DFT results

orthorhombic RbAuSeS (Pmc21) by DFT-PBEsol → volume 27.5 Å3/atom
hexagonal NaF2H (P63/mmc) by PET-MAD-S 1.6 (machine-learned potential) → volume 11.6 Å3/atom; vs lab value: NaF2H (R-3m): volume = 11.98 Å³/atom (diffraction)
rhombohedral KOsF6 (R-3m) by DFT-r2SCAN → volume 15.1 Å3/atom; vs lab value: KOsF6 (R-3): volume = 15.14 Å³/atom (diffraction)
tetragonal PbGe9 (I-4m2) by HISS → volume 23.9 Å3/atom
rhombohedral Al2PbBr6 (R3) by PET-OMat-S+D3(BJ) (machine-learned potential) → volume 33.3 Å3/atom
Pb6HgTe7 (I4/mmm) by MACE-MPA-0 (machine-learned potential) → volume 34.7 Å3/atom
rhombohedral YCd2AsO6 (R3) by r²SCAN+rVV10 → volume 12.0 Å3/atom
CaPd2Sn (R-3m) by DFT-r2SCAN → volume 21.3 Å3/atom
TiN by GFN1-xTB (tight binding) → volume 9.2 Å3/atom; vs lab value: volume = 9.49 Å³/atom (diffraction)
BeZnGe2As4 (I-4), +0.5% uniaxial strain along [110] by SevenNet-l3i5+D3(BJ) (machine-learned potential) → volume 21.1 Å3/atom
orthorhombic ordered Mg0.75Zn0.25O (Pmmm), -1.2% (001) biaxial strain by DFT-r2SCAN → volume 9.2 Å3/atom
orthorhombic MgZn3STeSe2 (Pmm2) by DFT-PBEsol → volume 23.7 Å3/atom